barium tungsten oxide BaWO4 (space group I41/amd, #141) by WC → cell volume per atom 19 Å3/atom
Pd2CuGa intermetallic (space group P4/mmm, #123), +1.6% biaxial strain in the (001) plane by LDA → mean density of states in a window of roughly ±0.2 eV centred on E_F 0.201 states/eV per atom, mean Fermi velocity ⟨v_F⟩ 6.266 10⁵ m/s
RhSn2 (space group Fddd) by N12 (remark: doubtful: it includes the strain energy of another functional's geometry) → E_f -0.5 eV atom⁻¹
Zr6SnBi2 intermetallic (space group P-62m, #189) by LDA → mean density of states in a window of roughly ±0.2 eV centred on E_F 0.467 states/eV per atom
TaPt2S2Se4 (space group P3m1, #156), on the lattice of TaSn2S2Se4 by r2SCAN+rVV10 → average nearest-neighbor distance 2.510 Å, mean distance d_avg of the 6 nearest atoms from the Pt site 2.488 Å
Mg2Zn2TeS3 (space group Cm, #8) by HSE06 → cell volume per atom 23 Å3/atom
ZrCo3 intermetallic (space group Pm-3m, #221), on the lattice of ZrIr3 by SevenNet-l3i5 (machine-learned potential) → bulk modulus B_0 65 GPa
magnesium cadmium selenide MgCdSe2 (space group P-6m2, #187) by PET-MAD-S 1.6 (machine-learned potential) → bulk modulus B_0 52 GPa
Nb8In (space group I4/mmm) by PET-OMAD-S (machine-learned potential) → polycrystalline shear modulus in the Voigt-Reuss-Hill approximation 25.02 GPa, polycrystalline Young's modulus (Hill) 70.91 GPa, C11 165.2 GPa, C12 135.5 GPa, C13 121.1 GPa, C33 196.7 GPa
YNi4GaAl2 intermetallic (space group R-3m, #166) by r²SCAN → lattice parameter along the a axis 4.020 Å, unit-cell edge length c 24.56 Å, D_calc 6.484 g/cm³, average nearest-neighbor distance 2.442 Å
Pd3Ni2 intermetallic (space group C2/c, #15), spins ferromagnetic by PBEsol → total magnetic moment per atom 0.5 μB per atom
AlSe, sheet, -2% biaxial strain in its plane by HSE06@PBE → electron affinity (EA) 3.6 eV
Cu5Co6Ga intermetallic (space group Cmmm, #65) by PBEsol → cell volume per atom 11 Å3/atom
SbGa3S4Te2 (space group Cm) by HSE06 → E_f -0.4 eV atom⁻¹
α-BiFeO3, -2% biaxial strain in the (11-20) plane by HISS → calculated band-gap energy 4.1 eV
cesium bismuth fluoride CsBiF4 (space group C2, #5) by r²SCAN (remark: doubtful) → harmonic mean of the directional hole effective masses 2.412 m_0
Mo4Cu3 intermetallic (space group Fmmm, #69), on the lattice of Mo4Ag3 by BEEF-vdW → calculated band-gap energy 0.0 eV
WPtNi6 intermetallic (space group P4/mmm, #123) by HSEsol → cell volume per atom 11 Å3/atom
Mn3Sn intermetallic (space group P63/mmc, #194), +2.4% shear strain between [0001] and [1-100] by HISS → mean density of states in a window of roughly ±0.2 eV centred on E_F 0.393 states/eV per atom, DOS spin polarization near E_F -37.16 %, largest single-site spin moment (m_max) 3.778 Bohr magnetons; vs expt.: unstrained Mn3Sn (P63/mmc): ordered moment = 3 μB (for Mn, by neutron diffraction)
InSbP2O8 (space group C2/m, #12) by r²SCAN → median energy of optical excitations 9.610 eV
Cu2ZnGeS4 (space group P-42m, #111), on the lattice of Cu2ZnSnS4 by HSE06 → calculated band-gap energy 0.9 eV; vs expt.: unstrained Cu2ZnGeS4 (phase not stated): band gap = 2.04 eV
magnesium mercury zinc telluride Mg2HgZnTe4 (space group R3m, #160) by PBEsol → D_calc 5.304 g/cm³, average nearest-neighbor distance 2.736 Å, lattice parameter along the a axis 4.495 Å, unit-cell edge length c 44.29 Å, mean distance d_avg of the 4 nearest atoms from the Te site 2.759 Å
magnesium mercury zinc telluride MgHg2ZnTe4 (space group R3m, #160), R3m order with 40% unlike pairs by HSE06 → lattice parameter along the a axis 4.553 Å, unit-cell edge length c 44.53 Å, D_calc 6.239 g/cm³, average nearest-neighbor distance 2.759 Å
vanadium molybdenum germanide V2MoGe2 (space group P4/mbm, #127) by PET-OMAD-S (machine-learned potential) → E_f -0.2 eV atom⁻¹
C4H9Cl2F3O3PTeSb (space group P21/c) by optB88-vdW → m_e* 1.34 m_0
C10H6Cl2AuI4N2 (space group P-1, #2), -2% biaxial strain in the (001) plane by HSE06+D3(BJ) → cell volume per atom 17 Å3/atom
θ-Al2O3, +2.25% shear strain between [100] and [010] by HSE06 → average nearest-neighbor distance 1.784 Å, minimum first-shell distance around Al 1.752 Å, longest Al bond length in the first coordination shell 2.008 Å
C28H20N2O2S2 (space group P21/c, #14), at 1.5 GPa by DD-r2SCANH → calculated band-gap energy 2.4 eV
Zr2FeAl3 intermetallic (space group R-3m, #166), spins tetrahedral by PBEsol → total magnetic moment per atom 0.0 μB per atom
scandium sulfide Sc3S4 (space group Cmmm, #65) by r²SCAN → mean density of states in a window of roughly ±0.2 eV centred on E_F 0.268 states/eV per atom, polycrystalline shear modulus in the Voigt-Reuss-Hill approximation 54.81 GPa, polycrystalline Young's modulus (Hill) 133.0 GPa, Poisson's ratio ν_H in the Hill approximation 0.213, polycrystalline longitudinal sound velocity 6.944 km/s, transverse elastic wave velocity in the polycrystal 4.192 km/s
YMn2Sn2 intermetallic (space group I4/mmm, #139) by r²SCAN (remark: not the ground state) → D_calc 6.425 g/cm³, average nearest-neighbor distance 2.839 Å, lattice parameter along the a axis 4.312 Å, unit-cell edge length c 12.13 Å, mean distance d_avg of the 4 nearest atoms from the Mn site 2.711 Å
C10H2Cl2O2S2 (space group P21/c, #14), at 6 GPa by PET-OMat-S+D3(BJ) (machine-learned potential) (remark: without LO-TO splitting) → highest Γ-point phonon frequency 3242 cm⁻¹